Computed values

Crystal & Space group & Case & Theory & Result & expt. \\
\hline
AgCrTeF2 & P4/mmm & spins parallel & GGA-PBEsol & lattice constant a 3.909 Å; lattice constant c 5.715 Å; density 6.188 g/cm³; mean distance to the nearest neighbour 2.278 Å & - \\
Ge$_{2}$Si$_{2}$C & Imm2 & - & r²SCAN & lattice constant a 3.602 Å; lattice constant b 3.635 Å; lattice constant c 25.93 Å; density 4.177 g/cm³; mean distance to the nearest neighbour 2.170 Å; shortest distance from Si to its first shell of neighbours 2.036 Å & - \\
La$_{2}$Co$_{4}$SiGeN$_{2}$ & Amm2 & ferromagnetic configuration & GGA-PBEsol & lattice constant a 6.779 Å; lattice constant b 3.778 Å; lattice constant c 10.78 Å; density 7.723 g/cm³; mean distance to the nearest neighbour 2.071 Å & - \\
PdO$_{2}$F & C222$_{1}$ & under biaxial strain of -3% in the (010) plane & r²SCAN & lattice constant a 5.469 Å; lattice constant b 6.549 Å; lattice constant c 4.913 Å; density 5.942 g/cm³; mean distance to the nearest neighbour 1.668 Å; shortest distance from O to its first shell of neighbours 1.320 Å & - \\
BaAlBr6 & Fm-3m & - & r²SCAN & lattice constant a 11.31 Å; density 2.951 g/cm³; mean distance to the nearest neighbour 2.565 Å; shortest distance from Br to its first shell of neighbours 2.477 Å; longest distance from Br to its first shell of neighbours 2.477 Å & - \\
BiCrBr$_{6}$ & C2 & - & r2SCAN+rVV10 & lattice constant a 6.800 Å; lattice constant b 11.82 Å; lattice constant c 6.588 Å; density 4.940 g/cm³; mean distance to the nearest neighbour 2.564 Å; β of the conventional cell 109.9 ° & - \\
C$_{10}$H$_{6}$Cl$_{2}$AuI$_{4}$N$_{2}$ & P-1 & - & r2SCAN+D3(BJ) & lattice constant a 6.739 Å; lattice constant b 8.584 Å; lattice constant c 8.829 Å; density 3.469 g/cm³; mean distance to the nearest neighbour 1.465 Å & - \\
zincblende GaN & F-43m & - & GGA-PBEsol & lattice constant a 4.498 Å; density 6.110 g/cm³; mean distance to the nearest neighbour 1.948 Å; shortest distance from N to its first shell of neighbours 1.948 Å; longest distance from N to its first shell of neighbours 1.948 Å & a = 4.52 Å (cubic, 300 K), density 6.095 g/cm³ (zincblende) \\
wurtzite-stannite Cu$_{2}$ZnGeSe$_{4}$ & - & under biaxial strain of +0.8% in the (100) plane & r²SCAN & lattice constant a 7.792 Å; lattice constant b 6.889 Å; lattice constant c 6.555 Å; density 5.484 g/cm³; mean distance to the nearest neighbour 2.408 Å; shortest distance from Cu to its first shell of neighbours 2.403 Å & unstrained Cu2ZnGeSe4 (tetragonal): density 5.54 g/cm³ \\
PtAg$_{3}$ & Pm-3m & - & r²SCAN & lattice constant a 4.055 Å; density 12.92 g/cm³; mean distance to the nearest neighbour 2.867 Å; shortest distance from Pt to its first shell of neighbours 2.867 Å; longest distance from Pt to its first shell of neighbours 2.867 Å & - \\
Al$_{6}$PAs$_{5}$ & R3 & - & HSE & lattice constant a 6.894 Å; lattice constant c 19.63 Å; density 3.500 g/cm³; mean distance to the nearest neighbour 2.422 Å & - \\
Sn$_{2}$PtS$_{3}$Se$_{3}$ & P3m1 & under biaxial strain of +1.6% in the (0001) plane & HSE06+D3 & lattice constant a 3.746 Å; lattice constant c 17.41 Å; density 6.008 g/cm³; mean distance to the nearest neighbour 2.564 Å; shortest distance from Se to its first shell of neighbours 2.492 Å; longest distance from Se to its first shell of neighbours 2.679 Å & - \\
C$_{8}$H$_{6}$Se$_{2}$ & P2$_{1}$/c & at a pressure of 2 GPa & HSE06+D3 & lattice constant a 9.217 Å; lattice constant b 5.507 Å; lattice constant c 7.534 Å; density 2.454 g/cm³; mean distance to the nearest neighbour 1.212 Å; shortest distance from Se to its first shell of neighbours 1.846 Å & - \\
LaRhNiSnSb & P4/nmm & - & GGA-PBEsol & lattice constant a 4.395 Å; lattice constant c 10.42 Å; density 8.930 g/cm³; mean distance to the nearest neighbour 2.681 Å & - \\
B19 WIr & - & - & GGA-PBEsol & lattice constant a 4.442 Å; lattice constant b 2.756 Å; lattice constant c 4.807 Å; density 21.22 g/cm³; mean distance to the nearest neighbour 2.712 Å & a = 4.452, b = 2.76, c = 4.811 Å (on the paper's own axes) \\
Ba$_{2}$PbZr$_{3}$O$_{9}$ & C2 & under biaxial strain of +1.2% in the (100) plane & r²SCAN & lattice constant a 10.18 Å; lattice constant b 6.038 Å; lattice constant c 7.351 Å; density 6.609 g/cm³; mean distance to the nearest neighbour 2.199 Å; shortest distance from Zr to its first shell of neighbours 2.051 Å & - \\